First-principles data

rVV10 run on CO2 in Pbcn, at 2 GPa finished: mean atomic volume = 12.4 Å^3/atom; vs experiment: CO2 (Pa-3) at ambient pressure: volume = 14.82 Å³/atom (150 K, diffraction)
r2SCAN+D3(BJ) run on BiSb5Se6Te3 in P3m1 finished: mean atomic volume = 29.1 Å^3/atom
PBEsol run on triclinic Cs4Tl4Te4SeS in P-1, (001) biaxial strain, ε = -1.5% finished: mean atomic volume = 40.5 Å^3/atom
PBEsol run on cubic Y3SnC in Pm-3m finished: mean atomic volume = 22.6 Å^3/atom
r2SCAN+rVV10 run on rhombohedral WSe2 in R-3m finished: mean atomic volume = 20.6 Å^3/atom; vs experiment: WSe2 (P63/mmc): volume = 20.26 Å³/atom (diffraction)
PET-OMat-S (machine-learned potential) run on orthorhombic Y2ScAlN4 in Pmm2 finished: mean atomic volume = 12.5 Å^3/atom
PBEsol run on orthorhombic Pt2Ni3TiAl6 in Amm2 finished: mean atomic volume = 13.3 Å^3/atom
r2SCAN+D3(BJ) run on orthorhombic C8H10 in Pbca, (100) biaxial strain, ε = -1.5% (remark: doubtful: two programs disagree under rVV10) finished: mean atomic volume = 9.0 Å^3/atom; vs experiment: unstrained C8H10 (Pbca): volume = 9.77 Å³/atom (150 K, diffraction)
r2SCAN run on orthorhombic Ti2MoGe6 in C222, (001) biaxial strain, ε = +0.5% finished: mean atomic volume = 15.6 Å^3/atom
HSE06 run on Sc2GaSb in Cmcm finished: mean atomic volume = 22.8 Å^3/atom
r2SCAN run on hexagonal Sc3RuCoGa4 in P-6, (0001) biaxial strain, ε = -1.6% finished: mean atomic volume = 16.1 Å^3/atom
PBEsol run on triclinic BaLaZnNbO6 in P1, uniaxial strain ∥ [001]: -1% finished: mean atomic volume = 13.0 Å^3/atom
rVV10 run on Kr in Fm-3m finished: mean atomic volume = 41.9 Å^3/atom
r2SCAN run on rhombohedral Ge4SnSTe4 in R-3m, P = 2 GPa finished: mean atomic volume = 25.2 Å^3/atom
HSE06 run on monoclinic NaLa2TlSe3S in Pm finished: mean atomic volume = 30.2 Å^3/atom
rVV10 run on CI2Se4 in Pna21, at 2 GPa finished: mean atomic volume = 27.4 Å^3/atom
r2SCAN run on trigonal BaAl2Ti2O8 in P-3 finished: mean atomic volume = 16.4 Å^3/atom
r2SCAN+D3(BJ) run on Hf3Ti2S5Se5 in Cm, -2% biaxial strain in the (010) plane finished: mean atomic volume = 22.0 Å^3/atom
PBEsol run on trigonal Ta4Nb5 in P-3m1 finished: mean atomic volume = 17.6 Å^3/atom
LDA run on orthorhombic InAgO in Cmme, P = 2.5 GPa finished: mean atomic volume = 16.4 Å^3/atom
rVV10 run on tetragonal CS2 in P42/mnm, P = 2 GPa finished: mean atomic volume = 21.9 Å^3/atom
r2SCAN run on rhombohedral Ti2Co3Ga in R-3m finished: mean atomic volume = 12.6 Å^3/atom
r2SCAN run on Au6InO8 in Fm-3m finished: mean atomic volume = 16.5 Å^3/atom
r2SCAN run on tetragonal LaMnTiSn2 in I-4m2 (remark: doubtful) finished: mean atomic volume = 24.3 Å^3/atom
r2SCAN run on tetragonal Pt4NiHg in P4/mmm finished: mean atomic volume = 15.3 Å^3/atom
MS2 run on hexagonal LaB4C4 in P-6m2, (0001) biaxial strain, ε = +2.4% finished: mean atomic volume = 13.4 Å^3/atom
rVV10 run on C10H8Cl2AgI2N2 in P-1, -3.6% biaxial strain in the (001) plane finished: mean atomic volume = 13.1 Å^3/atom
AM05 run on tetragonal Sc4IrCu3 in P4/mmm finished: mean atomic volume = 16.5 Å^3/atom
WC run on tetragonal SnTiO3 in P4mm finished: mean atomic volume = 12.9 Å^3/atom
r2SCAN+SOC run on hexagonal CdWN2 in P63/mmc finished: mean atomic volume = 11.3 Å^3/atom
rev-vdW-DF2 run on monoclinic NbSn2S6 in C2/m, uniaxial strain ∥ [001]: +1.5% finished: mean atomic volume = 22.3 Å^3/atom
PET-OMat-S (machine-learned potential) run on rhombohedral Mg2RuFeO6 in R3, R3 ordering, 77% unlike pairs finished: mean atomic volume = 10.6 Å^3/atom